Calculated properties

Q: What does PBEsol give for a Sb atom occupying a Te lattice site (site 2 of 3) in MgHg4Te5 (I-4m2) (10% Sb-doped)?
A: The cell parameter a is 4.572 Å, the unit cell dimension c is 32.72 Å, the avg. dopant–NN distance (4 neighbors) is 2.737 Å and the change in average atomic volume is -0.477 %.

Q: What does PBEsol give for Au2Ag (Immm)?
A: The V/N is 17 A^3/atom.

Task: estimate the revPBE result for a (001) film of MnB (about 8 Å thick, with Cr for the outermost Mn).
Answer: near-Fermi-level density of states (DOS, window half-width ≈ 0.2 eV) 0.667 states/eV per atom, DOS spin polarization near EF 32.52 % and largest single-site spin moment (m_max) 1.923 μ_B

Q: What does HSE06@PBE give for a neutral Ge vacancy in GeSiO4 (P21) (24-atom simulation cell) (remark: doubtful)?
A: The calculated largest eigenvalue gap in the neighborhood of the Fermi level is 2.461 eV.

Q: What does LDA give for an I atom occupying a Se lattice site in tetradymite-type Sb2SeTe2 (25% I-doped)?
A: The calculated E_gap (HOMO-LUMO) is 0.000 eV.

Task: estimate the HSE06@PBE result for a sheet of 1T-HfS2 (P-3m1) (2 layers).
Answer: calculated band gap Eg 2.1 eV
In the lab, bulk HfS2 (1T layered, P-3m1) shows a band gap of 2.0 eV.

Q: What does PBE give for a Zn atom occupying a Ni lattice site in NiCuAl (P3m1) (substitution level 1/9)?
A: The cell parameter a is 2.690 Å, the unit cell dimension c is 6.092 Å, the avg. dopant–NN distance (12 neighbors) is 2.640 Å and the change in average atomic volume is 1.177 %.

Q: What does PBE give for a 2D form of InGaSe2?
A: The EA is 4.4 eV.

Q: What does PBEsol give for InVO3 (R-3)?
A: The V/N is 24 A^3/atom.

Q: What does SevenNet-l3i5 (machine-learned potential) give for EuZn2PAs (P3m1)?
A: The V/N is 21 A^3/atom.

Task: estimate the HSE06@PBE result for the SnSiO4 (100) surface (P-421m) (slab thickness = 4.4 Å).
Answer: EA 4.7 eV

Q: What does optB88-vdW give for the Ta2NbGe6 (001) surface (C222) (slab thickness = 20.3 Å)?
A: The near-Fermi-level density of states (DOS, window half-width ≈ 0.2 eV) is 0.566 states/eV per atom.

Task: estimate the vdW-DF-cx result for Ge2SnN4 (Pm).
Answer: electron effective mass m* 0.19 mₑ

Q: What does r2SCAN give for a substitutional Cd atom in Ni (substitution level 1/27) (remark: doubtful: it includes the strain energy of another functional's geometry)?
A: The substitution energy is 1.2 eV.

Q: What does PBE+D3(BJ) give for a sheet of MgSn5O6 (Pmm2) (2 layers)?
A: The mean nearest-neighbour (NN) spacing is 2.152 Å, the distance between the outermost atomic planes is 7.210 Å and the average interlayer distance d is 4.818 Å.

Q: What does PET-OMAD-S (machine-learned potential) give for ScIn3N4 (Pm-3m)?
A: The bulk modulus B is 183 GPa.

Task: estimate the HSE06@PBE result for the (11-20) surface of InGaN2 (P3m1) (5.0 Å film).
Answer: valence band maximum below the vacuum level 6.1 eV

Task: estimate the PBEsol result for an I atom occupying a S lattice site in ZnGeCS (I212121) (substitution level 1/8).
Answer: cell parameter a 4.890 Å, unit-cell edge length b 5.012 Å, unit cell dimension c 10.36 Å, avg. dopant–NN distance (4 neighbors) 2.700 Å and change in average atomic volume 2.990 %

Q: What does LDA give for the Pb5S3SeTe (11-20) surface (R3m) (slab thickness = 4.3 Å) (remark: doubtful: it includes the strain energy of another functional's geometry)?
A: The γ_surf is 0.3 J/m2.

Task: estimate the PBEsol result for hexagonal Ni2P.
Answer: near-Fermi-level density of states (DOS, window half-width ≈ 0.2 eV) 0.598 states/eV per atom

Task: estimate the HSE06@PBE result for a sheet of WMoS2Se2 (Pm) (1 layer).
Answer: calculated band gap Eg 2.0 eV
In experiments on WMoS2Se2 (alloy, P63/mmc), the optical gap is 1.74 eV (nanostructure, UV-Vis absorbance).

Task: estimate the PBE result for a neutral Ti vacancy in rhombohedral BaTiO3 (R3m) (+1.2% biaxial strain in the (0001) plane, 35-atom supercell).
Answer: average outward breathing displacement of the defect's nearest neighbours 0.346 Å and largest displacement of a host atom 0.360 Å

Q: What does PBE give for neutral Si on the Ge site in GeSi9 (R3m) (supercell size: 40 atoms, chemical potential limit: Si-rich) (remark: doubtful: it includes the strain energy of another functional's geometry)?
A: The E_form is 0.0 eV.

Q: What does LDA give for a Bi atom occupying a Te lattice site in Cd2SeTe (P3m1) (substitution level 1/9) (remark: doubtful)?
A: The net magnetic moment of the simulation cell (spin only) is 0.163 μ_B and the largest single-site spin moment (m_max) is 0.025 μ_B.

Q: What does LDA give for the TiNbRu2 (110) surface (Fm-3m) (slab thickness = 4.4 Å)?
A: The near-Fermi-level density of states (DOS, window half-width ≈ 0.2 eV) is 0.903 states/eV per atom.

Q: What does PBEsol give for In5Al3AsPSb6 (Pm)?
A: The V/N is 30 A^3/atom.

Task: estimate the PBE result for the HfVN2 (11-20) surface (P-6m2) (slab thickness = 5.9 Å).
Answer: work function φ 3.7 eV

Task: estimate the HSE06 result for a neutral Li vacancy in chalcopyrite LiInTe2 (32-atom simulation cell).
Answer: calculated largest eigenvalue gap in the neighborhood of the Fermi level 1.996 eV, calculated E_gap (HOMO-LUMO) 0.000 eV, net magnetic moment of the simulation cell (spin only) 0.999 μ_B and largest single-site spin moment (m_max) 0.119 μ_B
In experiments on undoped LiInTe2 (chalcopyrite, I-42d), the band gap is 1.46 eV.

Task: estimate the r2SCAN result for a neutral Sr vacancy (6-fold site) in alpha-Sr3P2O8 (52-atom simulation cell).
Answer: net magnetic moment of the simulation cell (spin only) 2 μ_B and largest single-site spin moment (m_max) 0.124 μ_B

Q: What does rSCAN give for Bi substituting for Sn in Si2GeSn (P3m1) (1 in 9) (remark: doubtful: it includes the strain energy of another functional's geometry)?
A: The substitution energy is 1.1 eV.

Task: estimate the HSE06@PBE result for Sn2GeSiO8 (Pm).
Answer: calculated largest eigenvalue gap in the neighborhood of the Fermi level 3.353 eV and calculated E_gap (HOMO-LUMO) 3.353 eV

Q: What does PET-MAD-S 1.6 (machine-learned potential) give for the rock-salt InN (110) surface (Fm-3m) (slab thickness = 9.8 Å)?
A: The γ_surf is 1.8 J/m2.